{"formula": "Ru2ZnB", "sg": "Cmcm, #63", "xc": "r²SCAN", "Ru–B nearest-neighbor distance [Å]": 2.13, "Zn–B nearest-neighbor distance [Å]": 2.37}
{"formula": "Ir3Bi2S2", "sg": "C2/m, #12", "xc": "r²SCAN", "absorption cross section per unit volume of a small sphere in water from 400 to 700 nm [μm²/μm³]": 11, "absorption cross section per unit volume of a small sphere in water from 700 to 1350 nm [μm²/μm³]": 5.4}
{"formula": "Ca8Fe5W3O24", "sg": "P-1, #2", "xc": "r2SCAN+U", "total spin moment (SOC included) [μB per formula unit]": 13.99}
{"formula": "LiTiO(AsO4)", "sg": "Pnma", "xc": "r²SCAN", "electric field gradient Vzz at Li [×10²¹ V/m²]": -0.106, "electric field gradient asymmetry η at the lithium nucleus": 0.27, "magnitude of the Li quadrupole coupling constant [MHz]": 0.103, "highest Li NQR frequency [MHz]": 0.052, "electric field gradient Vzz at Ti [×10²¹ V/m²]": -4.39, "electric field gradient asymmetry η at the titanium nucleus": 0.05}
{"formula": "La3CoAg2", "sg": "Cmmm", "xc": "r²SCAN", "average net Bader charge per La atom [e]": 1.10, "average net Bader charge per Co atom [e]": -1.41, "average net Bader charge per Ag atom [e]": -0.94}
{"formula": "FrPtIO6", "sg": "P312, #149", "xc": "r²SCAN", "electric field gradient Vzz at O [×10²¹ V/m²]": -15.0, "electric field gradient asymmetry η at the oxygen nucleus": 0.73, "magnitude of the O quadrupole coupling constant [MHz]": 9.29, "highest O NQR frequency [MHz]": 2.57}
{"formula": "ordered La2AsSe0.5S0.5", "sg": "Imma, #74", "xc": "r2SCAN+rVV10", "average net Bader charge per La atom [e]": 1.62, "average net Bader charge per As atom [e]": -1.77, "average net Bader charge per Se atom [e]": -1.45, "average net Bader charge per S atom [e]": -1.50}
{"formula": "C11H13NO3", "sg": "P21, #4", "xc": "r2SCAN+rVV10", "ΔE(VB1–VB2) [eV]": 0.03}
{"formula": "HfRhGe2", "sg": "Pbam, #55", "xc": "r²SCAN", "volume per atom [Å3/atom]": 16.2, "observed": "volume = 16.35 Å³/atom (diffraction)"}
{"formula": "Zr2PdGa", "sg": "P4/mmm", "xc": "r²SCAN", "DOS at EF [per eV per atom]": 0.89}
{"formula": "CuNi2F6", "sg": "C2/m", "xc": "r2SCAN+U", "volume per atom [Å3/atom]": 11.3}
{"formula": "Sc2InN", "sg": "Cmcm", "xc": "r²SCAN", "Sc–N nearest-neighbor distance [Å]": 2.23, "smallest indium–indium separation d_min [Å]": 2.82}
{"formula": "Rb2GeSb2", "sg": "Ibam", "xc": "r2SCAN+rVV10", "electric field gradient Vzz at Rb [×10²¹ V/m²]": 4.49, "electric field gradient asymmetry η at the rubidium nucleus": 0.27, "magnitude of the Rb quadrupole coupling constant [MHz]": 14.5, "highest Rb NQR frequency [MHz]": 7.33, "electric field gradient Vzz at Ge [×10²¹ V/m²]": -1.01, "electric field gradient asymmetry η at the germanium nucleus": 0.91}
{"formula": "ordered W0.5Mo0.5Te0.5Se1.5", "sg": "P3m1, #156", "xc": "r2SCAN+rVV10", "conduction-band effective mass parallel to the ab plane [m_0]": 0.52}
{"formula": "AgRe2O8", "sg": "P-1, #2", "xc": "r2SCAN+rVV10", "conduction-band effective mass [m_0]": 15.00}
{"formula": "AgMo2O2(PO4)(P2O7)", "sg": "P21/c, #14", "xc": "r2SCAN+U", "P–O nearest-neighbor distance [Å]": 1.50, "Mo–O nearest-neighbor distance [Å]": 1.67, "Ag–O nearest-neighbor distance [Å]": 2.39}
{"formula": "AsOF", "sg": "Pna21", "xc": "r2SCAN+rVV10 shifted to the HSE06 gap", "refractive index at 589 nm for light polarized along a": 1.71, "b-axis refractive index at 589 nm": 1.74, "RI at 589 nm (along c)": 1.79}
{"formula": "Rh2Zn3Sn2", "sg": "P63/mmc", "xc": "r²SCAN", "DOS at EF [per eV per atom]": 0.42}
{"formula": "ordered Y2Mg0.5Zn0.5Ag", "sg": "R-3m, #166", "xc": "r²SCAN", "ε1 at 633 nm": -1.5, "imaginary part of the relative permittivity at 633 nm": 12}
{"formula": "Na2Si3O7·H2O", "sg": "P21/c", "xc": "r²SCAN", "E_hull [meV/atom]": 5, "E_coh [eV per atom]": 5.35, "density [g/cc]": 2.35}
{"formula": "Sc3InO", "sg": "Cm", "xc": "r²SCAN", "DOS at EF [per eV per atom]": 0.52}
{"formula": "Zr3Ag2In4", "sg": "C2/m, #12", "xc": "r²SCAN", "bare intraband plasma frequency ħω_p [eV]": 3.02, "lowest bare plasma energy over all polarisations [eV]": 2.15, "lowest plasmon energy [eV]": 13.33, "percentage of solar radiation absorbed by an opaque slab [%]": 48, "VLT (10 nm film) [%]": 30, "width of the photon-energy range with hyperbolic dispersion [eV]": 0.00}
{"formula": "Cr4AlSiC2", "sg": "P-6m2, #187", "xc": "r²SCAN", "volume per atom [Å3/atom]": 11.0}
{"formula": "Li3FeV(PO4)2(OH)2", "sg": "P1, #1", "xc": "r2SCAN+U", "density of states effective mass for electrons [m_0]": 20, "effective density of states in the conduction band at 300 K [cm^-3]": 2.2e+21, "energy offset of the next same-spin conduction band [eV]": 1.20, "mh* [m_0]": 33, "hole DOS effective mass [m_0]": 16, "NV (300 K) [cm^-3]": 1.6e+21}
{"formula": "C16H18O2", "sg": "P21/c, #14", "xc": "r2SCAN+rVV10", "C–H nearest-neighbor distance [Å]": 1.08, "C–O nearest-neighbor distance [Å]": 1.36, "smallest carbon–carbon separation d_min [Å]": 1.39}
{"formula": "defect pyrochlore CsFe2F6", "sg": "Pnma, #62", "xc": "r2SCAN+U", "∂Eg/∂p [meV/GPa]": -8.1, "calculated change in band gap per unit volumetric strain [eV]": 0.32, "calculated change in the smallest direct energy gap per unit volumetric strain [eV]": 0.32, "volume scaling exponent of the magnetic moment": 0.01, "bulk modulus (K) [GPa]": 39.3}
{"formula": "Y2Pd3ZnSn4", "sg": "P-4m2, #115", "case": "Mössbauer signal from 119Sn nuclei", "xc": "r²SCAN", "average isomer shift relative to CaSnO3 or SnO2 [mm/s]": 1.66}
{"formula": "C4H8AgNO4S2", "sg": "P21/c", "xc": "r2SCAN+rVV10", "4d orbital population per Ag atom (occupied states)": 9.9, "mean energy of the filled silver 4d states measured from the valence band edge [eV]": -2.63, "2p orbital population per C atom (occupied states)": 2.8, "mean energy of the filled carbon 2p states measured from the valence band edge [eV]": -6.22, "2p orbital population per O atom (occupied states)": 4.5, "mean energy of the filled oxygen 2p states measured from the valence band edge [eV]": -4.39}
{"formula": "Ag3InGa9", "sg": "C2/m, #12", "xc": "r²SCAN", "maximum ρλ over the transport axes [×10⁻¹⁶ Ω m²]": 14.8}
{"formula": "BaAgO2", "sg": "P4/mmm", "xc": "r²SCAN", "reflectance at a wavelength of 450 nm [%]": 13, "reflectance at a wavelength of 550 nm [%]": 22, "reflectance at a wavelength of 633 nm [%]": 43, "reflectance at a wavelength of 650 nm [%]": 45}
{"formula": "Mg4Al3", "sg": "P63/m, #176", "xc": "r²SCAN", "average net Bader charge per Mg atom [e]": 1.33, "average net Bader charge per Al atom [e]": -1.77}
{"formula": "La2CoGaO6", "sg": "R-3, #148", "xc": "r2SCAN+U", "G-modulus [GPa]": 74.1, "Young modulus [GPa]": 197, "Poisson's ratio": 0.33, "density [g/cc]": 7.34, "bulk modulus (K) [GPa]": 194, "universal anisotropy index A^U": 1.1}